In2PAs (space group P-4m2), +2% biaxial strain parallel to (001), zero out-of-plane strain by DFT (LDA) -> energy difference ΔE with respect to the unstrained lattice 8.378 meV per atom, mean in-plane stress σ_∥ (positive = tensile) 2.518 GPa
diamond-cubic germanium by DFT-PBE -> K_0 59 GPa; vs measured: bulk modulus = 75 GPa (4-coordinated)
GeBi2Sb2Te7 (space group P3m1), -1.5% (0001) biaxial strain by HSE06@PBE (remark: doubtful: the step to a band edge, which was taken from another method's bands, may not hold here) -> calculated E_gap 0.51 eV
rock-salt YAs (space group Fm-3m) by optB86b-vdW -> ν_H 0.227, longitudinal acoustic velocity (polycrystalline average) 5.222 km/s, speed of sound (shear waves, polycrystal) 3.105 km/s, Debye temperature from elastic constants 353.5 K
cesium-I, -2.4% [001] uniaxial strain by WC -> D(E) averaged from about 0.2 eV below to about 0.2 eV above E_F 1.284 states/eV per atom, mean magnitude of the group velocity on the Fermi surface 5.576 10⁵ m/s
iron monophosphide (FeP) (space group Pnma), at the lattice parameters of FeAs by rev-vdW-DF2 -> D(E) averaged from about 0.4 eV below to about 0.4 eV above E_F 0.621 states/eV per atom, maximum site-projected spin moment 1.075 Bohr magnetons; vs measured: unstrained FeP (MnP type, Pnma): ordered moment = 0.41 μB (for Fe, double helix)
B2NAs (space group P-6m2) by GFN1-xTB (tight binding) (remark: doubtful: it relaxed to a cell whose proportions differ from the given one's by over 8%) -> atomic volume 12.3 Å^3/atom
ZrTa2 (space group Fd-3m) by DFT-PBE -> density ρ 12.32 g cm⁻³, mean nearest-neighbor separation 2.945 Å, lattice parameter along the a axis 7.876 Å, avg. NN distance at the Ta site (6 neighbors) 2.784 Å
MgCd2ZnS4 (space group P3m1), +1% (0001) biaxial strain by DFT-PBEsol -> atomic volume 23.1 Å^3/atom
cubic strontium hafnate (space group Pm-3m), +1.6% [110] uniaxial strain by DFT-PBE -> calculated minimum direct band gap 3.947 eV; vs measured: SrHfO3 (Pnma): band gap = 6.1 eV (film, spectroscopic ellipsometry)
CuAlI3Br (space group Cm) by PBE+D3(BJ) -> reciprocal of the direction-averaged inverse hole effective mass 0.895 mₑ
LiNbO3 (space group P4/mbm) by DFT-PBEsol -> K_0 153 GPa; vs measured: LiNbO3 (R3c): bulk modulus = 112 GPa